Calculated properties

Formula	Space group	System	experimental value	Theory	Remark	Highest Γ-point phonon frequency [cm-1]
greenockite (CdS)	-	-1.5% uniaxial strain along [1-100]	CdS (F-43m): highest zone-centre phonon = 246 cm⁻¹ (film, 4.1 nm, 100 K, in situ resonant Raman)	PBEsol	without LO-TO splitting	298
Cd2Mg3S2Te3	R3m	-	-	PET-OMAD-S+D3(BJ) (machine-learned potential)	without LO-TO splitting	307